Q: What does r2SCAN linear response give for CoCs3FeO5 [Pm] (transition: Curie)?
A: The Curie-Weiss temperature by linear response is -1455 K and the magnon bandwidth by linear response is 183 meV.

Task: estimate the r²SCAN result for GaLa2PS6 [Pc].
Answer: bulk modulus 48 GPa

Q: What does r²SCAN give for Au7In2Pt [Cmmm]?
A: The shear modulus is 20 GPa and the Young's modulus is 58 GPa.

Q: What does HSE06 give for C2Li2O6Zn [R-3]?
A: The calculated least direct gap is 6.57 eV.

Task: estimate the r²SCAN result for MnS2Zn [P-4m2].
Answer: density 3.75 g/cm³, energy above competing phases 10 meV/atom and cohesive energy 3.69 eV/atom

Q: What does r2SCAN+U give for Ca5Ni2O8 [Immm]?
A: The density is 3.82 g/cm³.

Task: estimate the r2SCAN+rVV10 result for matlockite-type strontium fluoroiodide.
Answer: shear modulus 17 GPa and Young's modulus 41 GPa

Q: What does r²SCAN give for BeOs3Sc3Si2 [P-62m]?
A: The shear modulus is 106 GPa and the Young's modulus is 266 GPa.

In the lab, Cs2Te (Pnma) shows a band gap of 3.3 eV.
Q: What does r²SCAN give for cesium telluride [Pnma] (ISPIN = 1)?
A: The calculated band gap is 2.3 eV.

Task: estimate the r2SCAN+rVV10 result for RbCuZrS3 [P21/m].
Answer: magnetic moment 0.0 μB per atom

Q: What does HSE06 give for BrI3Ta [Cm]?
A: The calculated band gap is 1.5 eV.

Task: estimate the r2SCAN+rVV10 result for CsRbTeS2 [Pmn21].
Answer: density 4.11 g/cm³, energy above competing phases 30 meV/atom and cohesive energy 3.04 eV/atom

Q: What does r2SCAN+D4 give for ScZr3Cl4 [R-3m]?
A: The formation energy is -1.6 eV per atom.

Q: What does r²SCAN give for Br5GaGe [P-1]?
A: The electronic permittivity is 3.79.

As measured, ZrF3 (phase not stated) has a formation enthalpy of -1441.6 kJ/mol, or -3.7353 eV/atom.
Q: What does r2SCAN+rVV10 give for ZrF3 [P63/mcm]?
A: The formation energy is -3.4 eV per atom.

Task: estimate the G0W0 with spin-orbit coupling result for thorium selenite [C2/c].
Answer: calculated band gap 6.9 eV

Task: estimate the HSEsol result for BeMgTe4Zn2 [P-42m].
Answer: calculated least direct gap 2.59 eV, density 5.08 g/cm³ and energy above competing phases 36 meV/atom

In experiments on FeAl (Pm-3m), the ordered moment is 0 μB (for Fe).
Q: What does r²SCAN give for iron monoaluminide [I4/mmm]?
A: The largest atomic moment is 2.50 μB, the magnetisation is 1.02 T, the size of the spin polarisation at Fermi level is 1 % and the lead of parallel spins over the best other order is 36 meV per magnetic atom.

Task: estimate the r²SCAN result for rhodium oxyhydroxide [P212121] (ISPIN = 1).
Answer: formation energy -1.0 eV per atom

Task: estimate the PBEsol result for LaScNi4 [F-43m].
Answer: density 7.98 g/cm³ and states at Fermi level 0.41 per eV per atom

Task: estimate the r²SCAN result for BaCrFP [P4/nmm].
Answer: largest atomic moment 2.98 μB, magnetisation 0.00 T, size of the spin polarisation at Fermi level 0.0 % and lead of parallel spins over the best other order -144 meV per magnetic atom

Task: estimate the r2SCAN+U result for Co2O8V3 [R-3].
Answer: magnetic moment 0.2 μB per atom

Task: estimate the PBEsol result for BaCsNb2S6 [P-3m1].
Answer: density 4.49 g/cm³ and states at Fermi level 0.08 per eV per atom

Task: estimate the r2SCAN+U result for U(PO4)Cl [Cmcm] (remark: the magnetic order is undecided).
Answer: magnetic moment 0.3 μB per atom

Task: estimate the r²SCAN result for Sr3PtCd5 [C2].
Answer: volume 27 Å³ per atom

Q: What does HSE06 give for Ba5Hf5Lu2O18 [P3]?
A: The volume is 14 Å³ per atom.

Q: What does r²SCAN give for O6OsRhSr2 [I4/m]?
A: The volume is 12 Å³ per atom.

Q: What does r²SCAN give for Mg2Pt3Al [P4/mmm]?
A: The calculated band gap is 0.0 eV.

Q: What does r²SCAN give for CoMnSiTi [P42/mmc]?
A: The formation energy is -0.5 eV per atom.

Q: What does r²SCAN give for AsFe2S3 [P21]?
A: The volume is 14 Å³ per atom.

Task: estimate the r2SCAN+U result for Cs9Ni8O17 [Imm2].
Answer: density 4.23 g/cm³ and energy above competing phases 28 meV/atom

Q: What does PBE give for W3Cr3B2C [P-62m]?
A: The bulk modulus is 330 GPa.